[r2SCAN+rVV10] SrSb2S4 (space group P21/c): B_0 = 34 GPa
[r²SCAN] Ca2CrNbO6 (space group P2_1/c): B_0 = 183 GPa
[r²SCAN] Hf4GaC2 (space group Cmcm): B_0 = 175 GPa
[r2SCAN+rVV10] Pb23HgO24 (space group Amm2): B_0 = 31 GPa
[r2SCAN+rVV10] TiRhCu2 (space group P4mm): B_0 = 183 GPa
[r²SCAN] In5As3Se3 (space group P31m): B_0 = 33 GPa
[r2SCAN+rVV10] YCuIn2 (space group Cmcm): B_0 = 82 GPa
[r²SCAN] Sr5Pt2Zn5 (space group C2/m): B_0 = 35 GPa
[r2SCAN+rVV10] Rb3(SH)S (space group P2_1/c): B_0 = 14 GPa
[r²SCAN] SrBiO3 (space group P2_1/c): B_0 = 122 GPa
[r²SCAN] Hf8Zr7WO32 (space group P1): B_0 = 222 GPa
[r²SCAN] SrSCl (space group Immm): B_0 = 32 GPa
[r2SCAN+rVV10] Zr3In2Al (space group P4/mmm): B_0 = 106 GPa
[r2SCAN+U] CaScTi(PO4)3 (space group R3c): B_0 = 126 GPa
[r²SCAN] InB3O6 (space group C2): B_0 = 93 GPa
[r²SCAN] Ga2GeSe (space group I-42d): B_0 = 60 GPa
[r2SCAN+rVV10] Cu2TiSe3 (space group C2/m): B_0 = 61 GPa
[r2SCAN+rVV10] Fe3Al2Si3 (space group P-1): B_0 = 190 GPa [experiment: bulk modulus 152 GPa (polycrystal, 98% dense, ultrasonic sound velocities)]
[r²SCAN] ZrPt4Ga6 (space group P-6m2): B_0 = 159 GPa
[GGA-PBEsol] Zr5CuBi3 (space group P63/mcm): B_0 = 116 GPa
[r²SCAN] 3R-La2Ni7: B_0 = 131 GPa
[r²SCAN] Ra3Bi2O8 (space group R-3m): B_0 = 63 GPa
[r²SCAN] TaPd6Cu5 (space group Pmmm): B_0 = 185 GPa
[r²SCAN] ZrGaGe (space group Cmcm): B_0 = 112 GPa